According to HSE06, Si substituting for As in InGa2AsSb2 in Imm2 (20% Si) has a theoretical gap between filled and empty levels of 0.000 eV. At the PBEsol level, CN5H4Cl in Cc shows a lattice constant a of 5.530 Å, a lattice constant b of 10.54 Å and a lattice constant c of 9.766 Å. Experimentally, U3As4 (I-43d) has an ordered moment of 1.85 μB (single crystal, for U, 4 K, magnetisation along the [111] easy axis). At the r2SCAN level, cubic U₃As₄ in I4̄3d, no. 220 shows a density of states within about 0.4 eV of the Fermi level of 0.937 states/eV per atom, a spin polarisation near the Fermi level of 89.56 % and a largest spin moment on one atom of 2.055 μB. At the PBEsol level, the point defect Bi_Si in tetragonal AgCuCdSiTe₄ in I4̄, no. 82 (1 in 5) (remark: doubtful: the moment doesn't fit the electron count, so bands are partly filled on this k-mesh) shows a net spin moment of the cell of 0.625 μB and a largest spin moment on one atom of 0.046 μB. According to PBEsol, trigonal Ti₃VC₂P₂ in P3m1, no. 156 has a volume of 11.8 Å³/atom. According to HSE06, the point defect Ga_Sn in cubic La₆Sn₂NO in Fm3̄m, no. 225 (1 in 8) (remark: doubtful) has a substitution energy of 0.84 eV. At the PBEsol level, monoclinic Cs₇NaTe₈ in Cm, no. 8 shows a mean distance from Na to its 11 nearest neighbours of 3.804 Å and a mean distance from Cs to its 11 nearest neighbours of 3.899 Å. As measured, undoped Cu2CdGeSe4 (stannite, I-42m) has a band gap of 1.29 eV (300 K, indirect). At the HSE06 level, the point defect Cl_Se in tetragonal Cu₂CdGeSe₄ (1 in 16) (remark: doubtful) shows a theoretical widest gap near the Fermi level of 0.503 eV. According to HSE06, hexagonal Ti₁₁SbAl₄C₈ in P6̄m2, no. 187 (middle pair) (remark: doubtful: it includes the strain energy of another functional's geometry) has an interaction energy of the pair (negative for attraction) of 0.264 eV. According to PET-OMat-S (machine-learned potential), the point defect Bi_Te (site 3 of 7) in monoclinic Cd₂Hg₃Zn₂Te₇ in Cm, no. 8 (1 in 21) has a substitution energy of 1.33 eV. According to M11-L, the point defect Pd_Ru (next to 3 Ga, 5 Nb and 6 Ru) in rhombohedral Nb₃Ru₄Ga in R3̄m, no. 166 (25% Pd) has a density of states within about 0.4 eV of the Fermi level of 0.637 states/eV per atom. According to MS2, monoclinic Be₂Cu₄SnGeS₈ in C2, no. 5 has a theoretical band gap of 1.04 eV.